Computed values

formula  symmetry  system  functional  remark  result  observed
NbPd3  P63/mmc  -  LAK  -  volume 16 Å³/atom  NbPd3 (I4/mmm): volume 15.01 Å³/atom (diffraction)
Al4Te3S  Pm-3m  -  PET-OMat-S (machine-learned potential)  -  bulk modulus 47 GPa  -
CoNi3  I4/mmm  -  HSE06  doubtful: the run may have ended in a false, metastable or unconverged electronic or spin state  density of states within about 0.4 eV of the Fermi level 0.418 states/eV per atom; spin polarisation near the Fermi level -52.36 %  -
NiAu2  I4/mmm  (110) surface, 10.0 Å film  HSE06  doubtful: it includes the strain energy of another functional's geometry  surface energy 1.3 J/m2  -
(11-20) Al2NP surface  R3m  8.7 Å film  HSE06  -  electron affinity 3.9 eV  -
Ca2Pt2SiGe  P21  -  PBEsol  -  calculated band gap 0.0 eV  -
CdCN2 (cadmium carbodiimide)  R-3m  scandium dopant on a cadmium site, 1 in 13  LDA  doubtful  substitution energy -3.8 eV  -
In5Ga3Se5S3  P3m1  -  PET-OMat-S+D3(BJ) (machine-learned potential)  -  shear modulus (Hill average) 15.60 GPa; Young's modulus (Hill average) 39.69 GPa; elastic constant C11 72.91 GPa; elastic constant C12 22.22 GPa; elastic constant C13 10.93 GPa; elastic constant C33 41.38 GPa  -
Cs3SO4F  P-43m  -  SevenNet-l3i5 (machine-learned potential)  -  volume 24 Å³/atom  -
Hf2Nb16C15  C2/m  middle pair  r2SCAN+rVV10+SOC  -  density of states within about 0.4 eV of the Fermi level 0.301 states/eV per atom  -
TiMo3S8  Pmm2  neutral S vacancy (site 1 of 4), 24-atom cell, from the pure elements  OFR2  doubtful: it includes the strain energy of another functional's geometry  formation energy 2.4 eV  -
paraelectric antimony sulphoiodide  -  neutral antimony self-interstitial, 24-atom cell, from the pure elements  r2SCAN+rVV10  -  formation energy 3.1 eV  -